r²SCAN gives CuAl2-type NiZr2 (-4.5% [100] uniaxial strain) a V/N of 18.2 Å3/atom. As measured, unstrained NiZr2 (I4/mcm) has a volume of 18.32 Å³/atom (diffraction). r2SCAN+rVV10 gives TiN a V/N of 9.4 Å3/atom. As measured, TiN (Fm-3m) has a volume of 9.51 Å³/atom (diffraction). r2SCAN+rVV10+SOC predicts that 2H-WSe2 in P6_3/mmc has a V/N of 20.7 Å3/atom. Experiment gives it a volume of 20.26 Å³/atom (diffraction). GGA-PBEsol predicts that ZnSiN2 in R-3m (-2% biaxial strain in the (0001) plane) has a V/N of 8.3 Å3/atom. GGA-PBEsol predicts that SnHfS4 in Cmmm (external pressure of 3 GPa) has a V/N of 21.7 Å3/atom. PET-MAD-S 1.6 (machine-learned potential) gives 2H-GaCuO2 in P6_3/mmc a V/N of 10.9 Å3/atom. Measurements on GaCuO2 (R-3m) find a volume of 11.32 Å³/atom (diffraction). PET-MAD-S 1.6+D3(BJ) (machine-learned potential) gives NaCuSe in P4/nmm a V/N of 18.0 Å3/atom. Measurements on it find a volume of 19.11 Å³/atom (diffraction). GGA-PBEsol predicts that V2CuS4 in Fd-3m (-1% (110) biaxial strain) has a V/N of 16.2 Å3/atom.